How well do first-principles methods describe anti-Ruddlesden-Popper Ca4Sb2O (I4/mmm)?

Lattice constant a: calculated: HSE 4.686 Å; GGA-PBE 4.711 Å; r²SCAN 4.697 Å; GGA-PBEsol 4.648 Å | experiment: 4.677 Å (diffraction)
Lattice constant c: calculated: HSE 16.32 Å; GGA-PBEsol 16.14 Å; r²SCAN 16.31 Å; GGA-PBE 16.38 Å | experiment: 16.342 Å
Volume: calculated: DFT-LDA 23.94 Å³/atom; BEEF-vdW 26.3 Å³/atom; r²SCAN 25.54 Å³/atom; PBE+D3(BJ) 25.04 Å³/atom; MACE-MPA-0 (machine-learned potential) 26.34 Å³/atom; GGA-PBE 25.96 Å³/atom; GGA-PBEsol 24.91 Å³/atom; PBEsol+D3(BJ) 23.87 Å³/atom; r²SCAN+rVV10 25.23 Å³/atom; PET-MAD-S 1.6 (machine-learned potential) 25.57 Å³/atom; rev-vdW-DF2 25.17 Å³/atom; HSE 25.6 Å³/atom; PBE+D4 25.46 Å³/atom; MACE-MPA-0+D3(BJ) (machine-learned potential) 25.06 Å³/atom | experiment: 25.53 Å³/atom (diffraction)